formula & space group & case & theory & atomic volume [Å^3/atom] & experimental value \\
\hline
ZnSi$_{4}$P$_{4}$Br$_{2}$ & P$\bar{3}$m1, no. 164 & - & r2SCAN+rVV10 & 22 & - \\
Na$_{2}$PtBi & F$\bar{4}$3m, no. 216 & - & HSE & 21 & - \\
KVI3 & Fddd & - & r2SCAN+U+rVV10 & 38 & - \\
KFeTe$_{2}$ & I$\bar{4}$2d, no. 122 & - & r2SCAN+rVV10 & 34 & - \\
CaPtO2(OH)2 & Fdd2 & no spin & r2SCAN+rVV10 & 10 & - \\
NaLi(BF$_{4}$)$_{2}$ & I$\bar{4}$, no. 82 & - & r²SCAN & 10 & - \\
cubic perovskite KUO$_{3}$ & - & - & GGA-PBE & 16 & - \\
TmZrPd$_{4}$Sn$_{2}$ & R$\bar{3}$m, no. 166 & - & GGA-PBE & 19 & - \\
Hf$_{5}$CuSb$_{2}$ & I4/mcm, no. 140 & - & r²SCAN & 20 & - \\
LiOsWO$_{6}$ & P$\bar{3}$1c, no. 163 & - & r²SCAN & 10 & - \\
NaAu$_{3}$Se$_{2}$ & P$\bar{3}$m1, no. 164 & - & r²SCAN & 27 & - \\
Na2Os2O9 & R-3 & - & r²SCAN & 15 & - \\
Lu$_{3}$O$_{4}$F & C2/c, no. 15 & - & r²SCAN & 14 & - \\
CuZn$_{2}$GaTe$_{4}$ & I$\bar{4}$2m, no. 121 & - & r²SCAN & 28 & - \\
K2Na8O5 & I4/m & - & r²SCAN & 15 & - \\
CsWCl6 & C2/c & - & GGA-PBE & 33 & volume = 28.68 Å³/atom (diffraction) \\
BiBeCl$_{5}$ & C2/c, no. 15 & - & r2SCAN+rVV10 & 25 & - \\
LiCrGeS4 & Imma & - & r²SCAN & 18 & - \\
manganese(II) tungstate & F-43m & - & r2SCAN+U & 28 & MnWO4 (P2/c): volume = 11.58 Å³/atom (diffraction) \\
Th4Si3Cl2 & P-3m1 & - & r2SCAN+rVV10 & 28 & - \\
(SCl$_{2}$)(POCl$_{3}$) & P$\bar{1}$, no. 2 & - & r2SCAN+D4 & 26 & - \\
ScCuSi & P4/nmm & - & GGA-PBE & 16 & - \\
CuHgO$_{2}$ & I4$_{1}$/a, no. 88 & - & r²SCAN & 13 & - \\
NiPd$_{4}$Cu$_{3}$ & Im$\bar{3}$m, no. 229 & no spin & r²SCAN & 13 & - \\
LiMg$_{3}$MnTe$_{5}$ & C222$_{1}$, no. 20 & - & GGA-PBE & 33 & - \\
Hg$_{2}$PBrCl & C2/m, no. 12 & - & r²SCAN & 25 & - \\
LiVCl$_{2}$F$_{4}$ & I4/mmm, no. 139 & - & r2SCAN+rVV10 & 17 & - \\
Li$_{2}$SrGeO$_{4}$ & I$\bar{4}$2m, no. 121 & - & GGA-PBE & 12 & - \\
Ba2BiO3I & R-3 & - & r2SCAN+rVV10 & 32 & - \\
Mg$_{2}$(BO$_{3}$)F & Pna2$_{1}$, no. 33 & - & r2SCAN+U & 10 & Mg2(BO3)F (Pnma): volume = 9.69 Å³/atom (diffraction) \\
RbAu3Sn2 & C2/c & - & r²SCAN & 29 & - \\
NaPd$_{2}$CuZn$_{2}$ & Cmmm, no. 65 & - & r²SCAN & 16 & - \\